HSE06+D3(BJ) gives monoclinic AlSeAt [C2/m, No. 12] a calculated largest gap near E$_{F}$ of 1.900 eV and a calculated energy separation between the highest filled and lowest empty states of 1.900 eV. DFT-HSE06 gives copper replacing iron (site 3 of 3) in tetragonal Ni$_{11}$CoFe$_{4}$ [P4/mmm, No. 123] (with 25% copper) a density of states within about 0.4 eV of the Fermi energy of 0.200 states/eV per atom, a DOS spin polarization near E$_{F}$ of -12.85 %, a total spin magnetic moment of the cell of 20.85 Bohr magnetons and a highest spin moment of any atom of 3.486 Bohr magnetons. DFT-HSE06 predicts that LaIrAl6 [P4/mmm] has a density of states within about 0.4 eV of the Fermi energy of 0.266 states/eV per atom. DFT-PBEsol predicts that a neutral La-on-Sr antisite (site 1 of 2) in Sr2LaInTe4 [P2/m] (32-atom cell) (remark: doubtful) has a total spin magnetic moment of the cell of 0.301 Bohr magnetons and a highest spin moment of any atom of 0.025 Bohr magnetons. DFT-HSE06 predicts that tetragonal GaGe$_{2}$Bi [I$\bar{4}$2d, No. 122] (remark: doubtful: it includes the strain energy of another functional's geometry) has a ΔH$_{f}$ of 0.10 eV per atom. r2SCAN+SOC gives sulfur replacing phosphorus in rhombohedral Y$_{2}$PTe [R3m, No. 160] (with 25% sulfur) a density of states within about 0.4 eV of the Fermi energy of 0.406 states/eV per atom. DFT-r2SCAN predicts that tetragonal Ga$_{4}$Co$_{3}$Fe [P4/mmm, No. 123] (remark: doubtful) has a density of states within about 0.4 eV of the Fermi energy of 0.478 states/eV per atom, a DOS spin polarization near E$_{F}$ of -17.11 % and a highest spin moment of any atom of 2.671 Bohr magnetons. r2SCAN+rVV10 gives Ti substituting for In (site 1 of 3) in In7Te10 [R32] (1 in 14) (remark: doubtful: it includes the strain energy of another functional's geometry) a substitution energy of 0.86 eV. rev-vdW-DF2 predicts that triclinic Ga$_{2}$In$_{4}$N$_{5}$As [P1, No. 1] has a density of states within about 0.4 eV of the Fermi energy of 0.082 states/eV per atom. DFT-PBEsol gives Y3RhGa3Si2 [P-62m] (remark: without LO-TO splitting) a highest-frequency Γ mode without LO–TO splitting of 312 cm-1. DFT (LDA) predicts that trigonal Na$_{2}$TeF$_{6}$ [P312, No. 149] has a ΔH$_{f}$ of -2.58 eV per atom. SG4 predicts that a 2D form of ZrTe has an E$_{vac}$ − E$_{F}$ of 3.54 eV. rMS-RPBEl predicts that a neutral gold-site vacancy in trigonal Ag$_{3}$Au$_{2}$Mg$_{4}$ [P$\bar{3}$m1, No. 164] (36-atom cell, μ$_{i}$ = μ$_{i}$(pure element)) (remark: doubtful: it includes the strain energy of another functional's geometry) has an E$_{form}$ of 1.61 eV. DFT-r2SCAN predicts that Te4O9 [R-3] has a calculated largest gap near E$_{F}$ of 2.827 eV and a calculated energy separation between the highest filled and lowest empty states of 2.827 eV. DFT-PBEsol predicts that an orthorhombic Zn$_{2}$NBr(100) slab [Pna2$_{1}$, No. 33] (9.3 Å thin film) has an electron affinity (EA) of 4.05 eV. DFT-PBEsol gives a neutral Ga-on-Al antisite in CoGa4Al [I4/mcm] (24-atom cell) a density of states within about 0.4 eV of the Fermi energy of 0.397 states/eV per atom. DFT-PBEsol predicts that triclinic PtPdK$_{2}$RbCsTe$_{4}$ [P1, No. 1] has a calculated band-gap energy of 0.68 eV. PBEsol+D3(BJ) predicts that Laves phase Cu$_{3}$Mg$_{2}$Si has a density of states within about 0.4 eV of the Fermi energy of 0.230 states/eV per atom. DFT-PBEsol predicts that orthorhombic gersdorffite (NiAsS) has an average volume per atom of 14.7 Å3/atom. Measurements on NiAsS (P213) find a volume of 15.34 Å³/atom (diffraction). DFT-HSE06 gives iron replacing copper in cubic ZnCuNiTi [F$\bar{4}$3m, No. 216] (1/8 substitution) a density of states within about 0.4 eV of the Fermi energy of 0.483 states/eV per atom. DFT-HSE06 gives a tetragonal Cu$_{5}$Ni$_{4}$(101) slab [I4/mmm, No. 139] (9.5 Å thin film) (remark: doubtful: it includes the strain energy of another functional's geometry) an E$_{surf}$ of 1.21 J m⁻². PET-OMat-S (machine-learned potential) predicts that monoclinic Mn$_{2}$MoSi [C2/m, No. 12] has a G$_{VRH}$ of 115.5 GPa, a Young's modulus (Voigt–Reuss–Hill average) of 301.3 GPa, a Hill-averaged Poisson ratio of 0.304, a polycrystalline P-wave velocity of 7.152 km s⁻¹, a shear sound speed (polycrystalline) of 3.796 km s⁻¹ and a Debye temperature derived from elastic moduli of 550.0 K. SCAN gives Cl substituting for Br (site 2 of 2) in Cs2TaSBr5 [I4mm] (1 in 20) a calculated largest gap near E$_{F}$ of 2.116 eV and a calculated energy separation between the highest filled and lowest empty states of 2.116 eV. DFT-PBEsol gives tetragonal ordered Ta$_{0.2}$Nb$_{0.8}$ [I4/m, No. 87] an average volume per atom of 17.5 Å3/atom. vdW-DF3-opt2 gives the (100) surface of Au3AgSn2 [Cmcm] (12.0 Å film) (remark: doubtful: it includes the strain energy of another functional's geometry) an E$_{surf}$ of 0.60 J m⁻². DFT (LDA) gives the (100) surface of U2Ni2In [P4/mbm] (3.7 Å film) a magnetic moment of 0.62 μB per atom. DFT (LDA) predicts that arsenic replacing selenium (site 1 of 3) in monoclinic Sn$_{3}$ZrSe$_{8}$ [P2/m, No. 10] (1/16 substitution) (remark: doubtful: it includes the strain energy of another functional's geometry) has a substitution energy of 1.37 eV. mBEEF gives a tetragonal Pd$_{4}$La$_{2}$P$_{3}$(100) slab [I$\bar{4}$m2, No. 119] (6.2 Å thin film) (remark: doubtful: it includes the strain energy of another functional's geometry) an E$_{surf}$ of 1.23 J m⁻². HISS gives an orthorhombic InAg$_{2}$(010) slab [Pnma, No. 62] (6.3 Å thin film) an E$_{vac}$ − E$_{F}$ of 4.00 eV. HISS predicts that the (010) surface of Sc2Ge2Se5 [Cm] (5.5 Å film) has a calculated minimum direct band gap of 2.822 eV. r2SCAN-L predicts that tin replacing aluminum in A15 AlMo$_{3}$ [Pm$\bar{3}$n, No. 223] (1/8 substitution) has a density of states within about 0.4 eV of the Fermi energy of 0.476 states/eV per atom. DFT (LDA) gives a tetragonal Al$_{2}$AsBi(110) slab [I$\bar{4}$2d, No. 122] (4.3 Å thin film) a valence band maximum below the vacuum level of 5.30 eV.